Simulation summary

## PbFBr, nanosheet
evGW0@r2SCAN results
calculated E<sub>gap</sub>: 5.32 eV

## KTlC2O6 (space group R-3)
PBEsol results
calculated E<sub>gap</sub>: 1.85 eV

## Sc<sub>2</sub>CoAl (space group P4/mmm)
HSE06 results
calculated E<sub>gap</sub>: 0.00 eV

## BC8 Si, +1.2% axial strain in the [001] direction
PBEsol results
calculated E<sub>gap</sub>: 0.00 eV
lab value: unstrained Si (Ia-3): band gap 0.03 eV (far-infrared transmission)

## PdV<sub>7</sub>Ge<sub>4</sub> (space group P-3m1), at the lattice parameters of PdNi<sub>7</sub>Ge<sub>4</sub>
HSE06 results
calculated E<sub>gap</sub>: 0.00 eV

## ordered In<sub>0.25</sub>Al<sub>0.75</sub>P (space group I4/mmm)
LDA results
calculated E<sub>gap</sub>: 0.00 eV

## Cu2HgSiS2TeSe (space group P1), -3% biaxial strain in the (001) plane
r2SCANh results
calculated E<sub>gap</sub>: 1.26 eV

## ZrW<sub>2</sub> (space group P6<sub>3</sub>/mmc), at the lattice parameters of TiW<sub>2</sub>
HSE06 results
calculated E<sub>gap</sub>: 0.00 eV
lab value: unstrained ZrW2 (Fd-3m): band gap 0 eV (a metal, no gap)

## TlInF<sub>6</sub> (space group R-3)
HSE06 results
remark: doubtful: it relaxed to a cell whose proportions differ from the given one's by over 8%
calculated E<sub>gap</sub>: 4.56 eV

## Na2GeSSe2 (space group Cmc21), on the lattice of Ag2GeSSe2
HSE06 results
calculated E<sub>gap</sub>: 2.95 eV

## TbAuCu<sub>4</sub> (space group F-43m)
HSE06 results
calculated E<sub>gap</sub>: 0.00 eV

## cubic perovskite TlNiF<sub>3</sub>, (110) biaxial strain, ε = +1%
HSE06 results
calculated E<sub>gap</sub>: 4.40 eV